Q: What does MACE-MPA-0+D3(BJ) (machine-learned potential) give for ScYO3 [R3c, no. 161]?
A: The V/N is 12.9 A^3/atom.

Task: estimate the PBEsol result for MgCo6Ge6 [P6/mmm, no. 191] ((0001) plane strained biaxially by +1.5%).
Answer: V/N 13.0 A^3/atom
When unstrained MgCo6Ge6 (P6/mmm) is measured, the volume is 13.27 Å³/atom (diffraction).

Q: What does PBE give for MgHgSeTe [R3m, no. 160]?
A: The V/N is 31.9 A^3/atom.

Task: estimate the MEAM (force field) result for Pt2Mo-type VNi2 [Immm, no. 71] ((010) plane strained biaxially by +1.5%) (remark: doubtful: it relaxed to a cell whose proportions differ from the given one's by over 8%).
Answer: V/N 12.4 A^3/atom
As measured, unstrained VNi2 (Immm) has a volume of 11.57 Å³/atom (diffraction).